Computed values

At the hybrid DFT (HSE06) level, WSiO4 (I41md) (remark: doubtful: it includes the strain energy of another functional's geometry) shows a heat of formation of -2.2 eV atom⁻¹. At the DFT-PBEsol level, Ni$_4$Ag$_5$ (I4/mmm) shows a heat of formation of 0.2 eV atom⁻¹. At the SevenNet-0 (machine-learned potential) level, barium monosilicide (Pnma) shows a heat of formation of -0.5 eV atom⁻¹. Measurements on BaSi (Cmcm) find a formation enthalpy of -100 kJ/mol (give or take 0.03, by Knudsen effusion). At the DFT (r2SCAN) level, RuZn$_2$Si (P6$_3$/mmc) shows a heat of formation of -0.3 eV atom⁻¹.